Mg₃ZnS₃Se (#25) | PBEsol | volume per atom: 22.5 Å³/atom
ZrTe₂ (#164), 2D form, 3 layers | PBE+D3(BJ) | density of states within about 0.2 eV of the Fermi energy: 0.325 states/eV per atom
WTe₂ (#31) | LDA | density of states within about 0.4 eV of the Fermi energy: 0.304 states/eV per atom
MgTa₂O₆ (#136) | PET-OMAD-S (machine-learned potential) | volume per atom: 11.4 Å³/atom [lab value: volume = 11.38 Å³/atom (diffraction)]
Bi3Se4 (R-3m) | LDA | heat of formation: -0.33 eV per atom [lab value: formation enthalpy = -204.5 kJ/mol (powder, 298 K, EMF of concentration cells)]
zinc-blende AlAs (#216) | PBEsol | highest Gamma-point phonon wavenumber of the calculated cell: 383.0 1/cm
tetragonal WSi2 (I4/mmm), (110) surface, 4.5 Å film | PBEsol | density of states within about 0.2 eV of the Fermi energy: 0.711 states/eV per atom
Al₄Se₃S (#156), substitutional silicon on the aluminum site (SiAl) (site 2 of 4), 1 in 16 | PBE+D3(BJ) | unit-cell edge length a: 3.668 Å | cell parameter along the c axis: 16.07 Å | doped-site bond distance d_avg, averaged over the 4 nearest neighbours: 2.406 Å | change in cell volume per atom: -1.878 %
W₂Mo₂SeTe₇ (#6) | r2SCAN+rVV10 | density of states within about 0.4 eV of the Fermi energy: 0.248 states/eV per atom
Ba₂ZrTiO₆ (#225), substitutional lead on the barium site (PbBa), 1 in 8 | PBE | unit-cell edge length a: 8.247 Å | doped-site bond distance d_avg, averaged over the 12 nearest neighbours: 2.909 Å | change in cell volume per atom: -0.503 %
La₂LiAg₃ (#166) | TPSS | density of states within about 0.4 eV of the Fermi energy: 1.001 states/eV per atom
TaNbVN₃ (#38), neutral vacant vanadium site (Va_{V}), 30-atom cell | PBE | density of states within about 0.4 eV of the Fermi energy: 0.298 states/eV per atom
Cu₄O₃ (#141), neutral vacant copper site (VCu) (2-fold site), 28-atom cell, Cu-rich | PBEsol (remark: doubtful: it includes the strain energy of another functional's geometry) | formation energy: 0.87 eV
Se (#152), sulfur substitutional (SSe), 1 in 27 | revPBE+D3(BJ) (remark: doubtful: it includes the strain energy of another functional's geometry) | substitution energy: -0.06 eV
InAl₂N₂As(112̄0) (#156), 3.5 Å film | r2SCAN+D3(BJ) | E_vac − E_VBM: 5.74 eV
Hg4ZnTe5 (Imm2) | LDA | unit-cell edge length a: 4.482 Å | unit-cell edge length b: 22.40 Å | cell parameter along the c axis: 6.328 Å | ρ_calc: 7.873 g cm⁻³ | average nearest-neighbor distance: 2.705 Å | minimum interatomic distance: 2.592 Å
Pt₂GeSi (#6), substitutional aluminum on the germanium site (AlGe) (site 4 of 4), 1 in 8 | r2SCAN | unit-cell edge length a: 8.303 Å | unit-cell edge length b: 3.637 Å | cell parameter along the c axis: 8.324 Å | doped-site bond distance d_avg, averaged over the 8 nearest neighbours: 2.664 Å | change in cell volume per atom: -0.454 %
WMo (Imma), (001) surface, 17.8 Å film | PBEsol | density of states within about 0.2 eV of the Fermi energy: 0.629 states/eV per atom
NiSb2 (Pnnm), (010) surface, 9.6 Å film | r2SCAN (remark: doubtful: it includes the strain energy of another functional's geometry) | specific surface energy: 0.81 J m⁻²
wurtzite AlP(112̄0), 13.5 Å film | PBEsol | E_vac − E_CBM: 4.08 eV
Co4NiSi10 (P-1), Au substituting for Co (site 2 of 2), 1 in 8 | PBEsol (remark: doubtful: it includes the strain energy of another functional's geometry) | substitution energy: 2.22 eV
Au₃Cu (#123), substitutional iron on the copper site (FeCu), 1 in 8 | PET-OMat-S (machine-learned potential) | substitution energy: 0.65 eV
PdNiP (#157), neutral interstitial carbon atom (Cᵢ), 27-atom cell, from the pure elements | PBE (remark: doubtful: it includes the strain energy of another functional's geometry) | formation energy: 4.75 eV
AgO4I (I-42m), (110) surface, 11.1 Å film | PBEsol | E_vac − E_CBM: 6.35 eV
CsBe₂BO₃F₂ (#155), substitutional germanium on the boron site (GeB), 1 in 4 | PBE (remark: doubtful) | maximum atom-resolved spin moment: 0.099 Bohr magnetons
PtCoGeSi (#99) | PET-OMat-S (machine-learned potential) | volume per atom: 13.9 Å³/atom
WMo₂, slab model of the (010) surface, about 9 Å thick ({110} on the underlying cubic axes), with Ta for the outermost Mo | PBEsol | workfunction: 4.85 eV
Ga4P2AsSb (P3m1), Si substituting for Sb, 1 in 4 | PBE (remark: doubtful) | substitution energy: 0.12 eV
TlTi₅Se₈ (#12), neutral thallium interstitial (Tlᵢ), 28-atom cell | r2SCAN | density of states within about 0.4 eV of the Fermi energy: 0.615 states/eV per atom
Ni3Sn (P63/mmc), (0001) surface, 8.4 Å film | LDA | workfunction: 4.87 eV
Cd₂SeTe(112̄0) (#156), 9.1 Å film | PET-OMAD-S (machine-learned potential) | specific surface energy: 0.23 J m⁻²
TaNbS₂Te₂ (#187), neutral vacant tellurium site (VTe), 24-atom cell | LDA (remark: doubtful) | density of states within about 0.4 eV of the Fermi energy: 0.647 states/eV per atom